Computed values

| Formula | Symmetry | System | Theory | Remark | Bulk modulus [GPa] | experimental value |
|---|---|---|---|---|---|---|
| AlW₆Ti | R3̄m, no. 166 | - | PET-OMat-S (machine-learned potential) | - | 243 | - |
| Hg2CaGe | Fm-3m | - | HSEsol | doubtful: the cell is unstable against strain in DFT | 55 | - |
| Pt5Cu3 | Cmmm | - | PBEsol | - | 242 | - |
| AlScY₂N₄ | C2/m, no. 12 | - | r2SCAN | - | 189 | - |
| Ta₂MnSe₄ | C2/m, no. 12 | - | PET-OMat-S (machine-learned potential) | - | 67 | - |
| InHfZr2N4 | P2/m | - | SevenNet-l3i5 (machine-learned potential) | - | 216 | - |
| In₂GaPBi₂ | I4̄m2, no. 119 | - | LDA | - | 50 | - |
| Nb | Im-3m | - | r2SCAN | - | 177 | bulk modulus = 170.2 GPa (300 K) |
| CdZrN2 | I41/amd | on the lattice of MgZrN2 | PET-MAD-S 1.6 (machine-learned potential) | - | 283 | - |
| Bi₂AuLiSe₄ | P2/m, no. 10 | - | PET-OMat-S (machine-learned potential) | - | 37 | - |
| SnCdK₂ | Cmcm, no. 63 | - | SevenNet-0 (machine-learned potential) | - | 13 | - |
| VMnO₄ | Cmmm, no. 65 | - | PET-OMat-S (machine-learned potential) | - | 203 | - |
| GaZnPd₂Y₄ | R3̄m, no. 166 | - | PBEsol | - | 85 | - |
| CrMnNb₄B₄ | P4/m, no. 83 | - | HSE06 | - | 284 | - |
| Cr₇V | I4/mmm, no. 139 | external pressure of 6 GPa | PBEsol | - | 297 | - |
| MnIrZn4 | Immm | - | MACE-MPA-0 (machine-learned potential) | not the ground state | 142 | - |
| W₃Ta₂C₂N₃ | P3m1, no. 156 | - | MACE-MPA-0 (machine-learned potential) | - | 312 | - |
| GaInSe₂ | Fd3̄m, no. 227 | - | PET-OMat-S (machine-learned potential) | - | 39 | - |
| Pb7SnSe8 | Fm-3m | - | MACE-MPA-0 (machine-learned potential) | - | 44 | - |
| NiHfC₂ | P4/nmm, no. 129 | - | r2SCAN | - | 248 | - |
| Zr4CdC3 | P63/mmc | - | PET-OMAD-S (machine-learned potential) | - | 126 | - |
| IrPtBaSi₂ | I4̄m2, no. 119 | - | PBEsol | - | 78 | - |
| RuLaGeSi | P2₁/m, no. 11 | - | PBEsol | - | 122 | - |
| FeAcO₆Br | P312, no. 149 | - | SevenNet-0 (machine-learned potential) | - | 99 | - |
| MnPtCu2 | P4/mmm | - | r2SCAN | - | 171 | - |
| NiCo₄Pd₃ | Pm, no. 6 | - | MACE-MPA-0 (machine-learned potential) | - | 179 | - |
| CaSiN₂ | I4̄2d, no. 122 | - | PBEsol | - | 143 | - |
| Sr3PbCu2O6 | P-1 | P-1 order with 44% unlike pairs | r2SCAN | - | 107 | - |
| Ti₂ZrS | Cmcm, no. 63 | - | PET-OMat-S (machine-learned potential) | - | 134 | - |
| Ca₂RbCsSb₂ | P4mm, no. 99 | - | PET-OMat-S (machine-learned potential) | - | 17 | - |
| Rh2CoGe | I4/mmm | - | PET-OMat-S (machine-learned potential) | - | 181 | - |
| TaC | P6₃/mmc, no. 194 | starting prototype: NiAs | PET-MAD-S 1.6 (machine-learned potential) | - | 244 | TaC (Fm-3m): bulk modulus = 344 GPa (room-temperature experiment of Brown et al. 1966) |